DFT results

Crystal & Space group & Case & Theory & Result & lab value \\
\hline
tungsten triselenide & P6/mmm & pressure: 8 GPa & PBE & average DOS within approximately ±0.4 eV of the Fermi level 0.729 states/eV per atom & - \\
Li2O & Fm-3m & - & PBE & volume 8.3 A^3/atom & volume = 8.19 Å³/atom (diffraction) \\
ordered Ga0.75Al0.25N & Cm & under uniaxial strain of +3% in the [001] direction, other dimensions fixed & SevenNet-0 (machine-learned potential) & energy relative to the unstrained structure 9.880 meV/atom; longitudinal stress in uniaxial tension (+) or compression (−) 9.085 GPa & - \\
WMo2VS8 & Pmm2 & (100)-plane biaxial strain: -0.75% & PBE & average DOS within approximately ±0.4 eV of the Fermi level 0.244 states/eV per atom & - \\